Computed values

Crystal & Symmetry & Method & Volume per atom [A^3/atom] & measured \\
\hline
Ba2Mg5Ag5 & Pmmm & r2SCAN & 24.9 & - \\
CeCl₄Ra & C2/c, #15 & r²SCAN+U & 31.5 & - \\
Al₂NaO₁₂P₃Rb₂ & P2₁/c, #14 & r2SCAN & 14.1 & - \\
C₁₆H₁₆N₂O₄Se & C2/c, #15 & r²SCAN+rVV10 & 9.4 & - \\
Al₈IrRh₂ & Cm, #8 & r2SCAN & 15.4 & - \\
Co₅Cr₂Ir & Amm2, #38 & r2SCAN & 11.7 & - \\
Br₂CErY & P3m1, #156 & r²SCAN+rVV10 & 23.2 & - \\
Cd₂GaO₆Sb & R3, #146 & r2SCAN & 11.4 & - \\
MnPd₅Sn₃ & P6₃/mcm, #193 & r2SCAN & 17.0 & - \\
C₁₀H₅BrCl₂N₂ & P2₁, #4 & r²SCAN+rVV10 & 12.8 & volume = 13.20 Å³/atom (110 K, diffraction) \\
C₈H₁₄N₆S₂Zn & P1̄, #2 & r²SCAN+rVV10 & 10.0 & - \\
As₂DyNi₄ & P4₂/mnm, #136 & r2SCAN & 13.8 & - \\
Cl₄Cs₂I₂U & I4/mmm, #139 & r²SCAN+U & 40.0 & - \\
Cu₂Ti₂Zn₂Zr & C2/m, #12 & r2SCAN & 15.4 & - \\
CoFe₂V & F4̄3m, #216 & r2SCAN & 11.8 & - \\
Br₆InK₃Rb₂ & C2/m, #12 & r²SCAN+rVV10 & 36.7 & - \\
Cu2ZrF8 & I222 & r²SCAN+U & 12.3 & - \\
RuCuZn & P4/nmm & r2SCAN & 12.8 & - \\
Ge₃Pd₂Y₃ & Cmcm, #63 & r2SCAN & 20.4 & - \\
AgBa₄InO & Cmcm, #63 & r2SCAN & 37.2 & - \\
MnRh₅ & P4/mmm, #123 & r2SCAN & 13.7 & - \\
H₈K₂SrZn₂ & R3̄m, #166 & r2SCAN & 13.9 & - \\
Fe₅MnTi₆ & Cmmm, #65 & r2SCAN & 12.7 & - \\
Mn15CrO32 & C2/m & r²SCAN+U & 11.0 & - \\